DFT-PBE predicts that Eu1 Mn1 O2(11$\bar{2}$0) surface (R$\bar{3}$m, rhombohedral) (3.4 Å thick film) (remark: not the ground state) has a net spin moment of 2.97 μ_B/atom.
DFT-PBE gives Cr1 Ni1 Te2(11$\bar{2}$0) surface (P$\bar{3}$m1, trigonal) (6.0 Å thick film) (remark: doubtful) a net spin moment of 0.65 μ_B/atom.
DFT-PBE gives Co1 Rh1(10$\bar{1}$0) surface (R$\bar{3}$m, rhombohedral) (5.3 Å thick film) a net spin moment of 1.35 μ_B/atom.
DFT-PBEsol predicts that the (010) surface of MnFe2Co2 (Imm2) (5.2 Å film) (remark: doubtful) has a net spin moment of 1.90 μ_B/atom.
DFT-r2SCAN gives Cs2 F6 Mo1 Tl1(110) surface (Fm$\bar{3}$m, cubic) (13.5 Å thick film) a net spin moment of 0.30 μ_B/atom.
DFT (LDA) predicts that rutile-type chromium dioxide has a net spin moment of 0.67 μ_B/atom. Measurements on it find a saturation moment per atom of 0.677 μB (extrapolated to 0 K).
DFT-r2SCAN gives a sheet of NiClBr (R3m) (1 layer) a net spin moment of 0.67 μ_B/atom.
DFT (LDA) gives the (001) surface plane of CoAs (cobalt arsenide) (Pnma, orthorhombic) (8.8 Å thick film) a net spin moment of 0.00 μ_B/atom.
DFT-PBE gives the (311) surface plane of Ni (nickel) (Fm$\bar{3}$m, cubic) (14.5 Å thick film) a net spin moment of 0.64 μ_B/atom.
DFT-PBE gives the (111) surface of Co (Fm-3m) (8.0 Å film) a net spin moment of 1.65 μ_B/atom.
DFT (LDA) predicts that the (11$\bar{2}$0) surface plane of FePd (iron palladium) (R$\bar{3}$m, rhombohedral) (5.4 Å thick film) has a net spin moment of 1.66 μ_B/atom.
DFT (LDA) gives a (110) film of Au1 Ti1 (~7 Å thick, outermost Au replaced by Pd) a net spin moment of 0.20 μ_B/atom.
DFT-PBEsol predicts that the (100) surface of CeAuSb2 (P4/nmm) (8.8 Å film) has a net spin moment of 0.16 μ_B/atom.
DFT-PBEsol predicts that CrSb2 (Pnnm) (remark: not the ground state) has a net spin moment of 0.67 μ_B/atom. Measurements on CrSb2 (I4/mcm) find a saturation moment per atom of 0.4 μB (saturation moment).
DFT-PBE gives Al1 Fe2 W1 (Fm$\bar{3}$m, cubic) (remark: not the ground state) a net spin moment of 0.22 μ_B/atom.
DFT-PBE gives Fe2 Ni3(001) surface (Immm, orthorhombic) (6.3 Å thick film) a net spin moment of 1.56 μ_B/atom.
vdW-DF2 predicts that Al1 Ga1 O6 Ti2 (R3, rhombohedral) has a net spin moment of 0.20 μ_B/atom.
HSEsol gives a sheet of Cr1 Nb1 S1 Se3 a net spin moment of 0.48 μ_B/atom.
PBE+D3(BJ) predicts that a sheet of Hf1 Te4 V1 (P2/m, monoclinic) (2-layer slab) has a net spin moment of 0.23 μ_B/atom.
DFT-PBEsol predicts that Ag1 Al2 Co1(110) surface (P4/mmm, tetragonal) (4.0 Å thick film) has a net spin moment of 0.13 μ_B/atom.
DFT-PBE gives the (001) surface plane of FeF$_{2}$ (iron(II) fluoride) (P4$_{2}$/mnm, tetragonal) (4.2 Å thick film) (remark: not the ground state) a net spin moment of 1.33 μ_B/atom.
DFT-PBEsol gives Ag2 Cr3 S6 Te1 (P$\bar{6}$2m, hexagonal) a net spin moment of 0.16 μ_B/atom.
PW91 predicts that Co1 Mn2 Ni1(110) surface (P4/mmm, tetragonal) (6.1 Å thick film) has a net spin moment of 2.10 μ_B/atom.
DFT-HSE06 gives a sheet of CrSe$_{2}$ (chromium diselenide) a net spin moment of 0.81 μ_B/atom.
PBE+D2 gives Al1 F5 Fe1 (Immm, orthorhombic) a net spin moment of 0.57 μ_B/atom.
DFT-PBEsol predicts that the (001) surface plane of hübnerite (manganese tungstate) (10.0 Å thick film) has a net spin moment of 0.83 μ_B/atom.
DFT (LDA) predicts that Cr1 I1 P1 (R3m, rhombohedral) has a net spin moment of 0.67 μ_B/atom.
DFT-PBE gives Al2 Co1 Ni1 (P4/mmm, tetragonal) a net spin moment of 0.13 μ_B/atom.
DFT-PBEsol predicts that Al5 Eu2 Ga1 Pt2 (Amm2, orthorhombic) has a net spin moment of 1.37 μ_B/atom.
DFT-PBEsol predicts that the (001) surface plane of LiFeO$_{2}$ (lithium iron(III) oxide) (I4$_{1}$/amd, tetragonal) (4.1 Å thick film) has a net spin moment of 1.04 μ_B/atom.
DFT-r2SCAN predicts that Nb1 O4 V1 (I4$_{1}$md, tetragonal) has a net spin moment of 0.33 μ_B/atom.
DFT-PBEsol gives the (100) surface of Co2Sb (P4/nmm) (5.6 Å film) a net spin moment of 0.78 μ_B/atom.